Calculated properties

* Ti₂PbSrO₆ in I4mm, -2.25% [001] uniaxial strain, lateral dimensions fixed: HSE03 calculated direct band gap 3.211 eV
* BaLa2TiO6 in R32: r2SCAN0 calculated direct band gap 4.625 eV
* ordered In₀.₅Al₀.₅N in R3̄m: GW (G₀W₀@PBE) calculated direct band gap 2.982 eV [expt.: In0.5Al0.5N (alloy, wurtzite, P63mc): optical gap 2.56 eV (film, sputtered on sapphire, degenerate n-type 10^20-10^21 cm-3, Burstein-Moss shifted)]
* NbNaO₃ in Amm2, uniaxial strain ∥ [010]: -3%: DFT-PBEsol calculated direct band gap 2.862 eV [expt.: unstrained NbNaO3 (Pbcm): smallest direct gap 4.45 eV (295 K, spectroscopic ellipsometry)]
* Sc₃LuO₆ in R3: revPBE calculated direct band gap 4.478 eV
* ordered MoSe₀.₅Te₁.₅ in P3m1: rVV10 calculated direct band gap 0.495 eV
* CsFeS2 in Immm, +1% uniaxial strain along [010]: DFT-PBEsol calculated direct band gap 1.061 eV
* tetragonal AuCsI₃: DFT-PBE calculated direct band gap 0.806 eV [expt.: band gap 1.31 eV (mixed-valence double perovskite, direct)]
* MoSSe in P6̄m2, uniaxial strain ∥ [112̄0]: -1.5%: GFN1-xTB (tight binding) calculated direct band gap 0.622 eV
* SnGeTe2, sheet: PBE0@PBE calculated direct band gap 1.734 eV
* Cs2Ge2Cl3Br3 in Cm, at 1 GPa: HSE06@PBE calculated direct band gap 0.939 eV
* ordered Ge₀.₅Si₀.₅O₂ in C222₁: DFT (r2SCAN) calculated direct band gap 5.271 eV
* LaOI in P4/nmm: HSE06@PBE calculated direct band gap 5.129 eV [expt.: optical gap 4.82 eV (powder, diffuse reflectance edge)]
* Li4C2PN3 in Amm2: HSE06@PBE calculated direct band gap 2.966 eV
* ordered Mo₀.₅W₀.₅O₃ in P4mm, under biaxial strain of +0.75% in the (001) plane: DFT-PBEsol (remark: doubtful: the gap is so narrow that the bands may be crossed or inverted) calculated direct band gap 0.149 eV
* ordered HfS₀.₅Se₁.₅ in P3m1, uniaxial strain ∥ [112̄0]: +2.4%: GW (G₀W₀@LDA) calculated direct band gap 1.647 eV [expt.: unstrained HfS0.5Se1.5 (alloy, P-3m1): band gap 1.35 eV (300 K, optical absorption edge)]